Simulation summary

Hf3 Se8 Zr1 (P-3m1), 2D form, 2 layers
functional: DFT-LDA
E<sub>vac</sub> − E<sub>CBM</sub>: 5.39 eV

cubic magnesium silicide, neutral Mg vacancy, 24-atom cell
functional: r²SCAN
theoretical largest energy gap near the Fermi level: 0.526 eV
theoretical occupied-unoccupied gap: 0.000 eV
experiment: undoped Mg2Si (antifluorite, Fm-3m): band gap = 0.78 eV (indirect, extrapolated to 0 K, electrical measurements)

L12 PdAu<sub>3</sub>
functional: PET-OMat-S (machine-learned potential)
volume: 17.2 Å³ per atom

In2GaSb3 (Imm2), (100) surface, 4.5 Å film
functional: r²SCAN
E<sub>vac</sub> − E<sub>CBM</sub>: 3.76 eV

γ-tellurium dioxide, (001) slab, 13.2 Å film
functional: HSE06@PBE
theoretical direct band gap: 4.249 eV
experiment: bulk TeO2 (alpha-TeO2 (paratellurite), P41212): smallest direct gap = 3.79 eV (powder, diffuse reflectance spectroscopy)

Ge1 N4 Si2 (Pm), O-for-N substitution (site 4 of 8), 1 in 16
functional: GGA-PBE
substitution energy: 0.02 eV

Bi1 S3 Sb1 (Cm), 2D form, 1 layer
functional: HSE06@PBE
theoretical energy gap: 1.92 eV

zirconium titanate (ZrTiO<sub>4</sub>) (Pmma), (100) slab, 3.9 Å film
functional: GGA-PBEsol
E<sub>vac</sub> − E<sub>CBM</sub>: 4.23 eV

Al2 Ga1 In1 P4 (R3m), (11-20) slab, 7.9 Å film
functional: HSE06+D3(BJ)
theoretical direct band gap: 2.368 eV

rocksalt hafnium mononitride (Fm-3m), (110) slab, 7.9 Å film
functional: GGA-PBE
E<sub>vac</sub> − E<sub>F</sub>: 3.58 eV
experiment: HfN (Fm-3m): work function = 3.7 eV

Ge1 O4 Sn1 (Cmmm), (010) slab, 13.3 Å film
functional: HSE06@PBE
E<sub>vac</sub> − E<sub>VBM</sub>: 8.82 eV

Al6 B1 Ga1 P8 (I-4m2), neutral Al-on-P antisite defect (next to 1 B), 32-atom cell
functional: GGA-PBEsol
theoretical occupied-unoccupied gap: 0.000 eV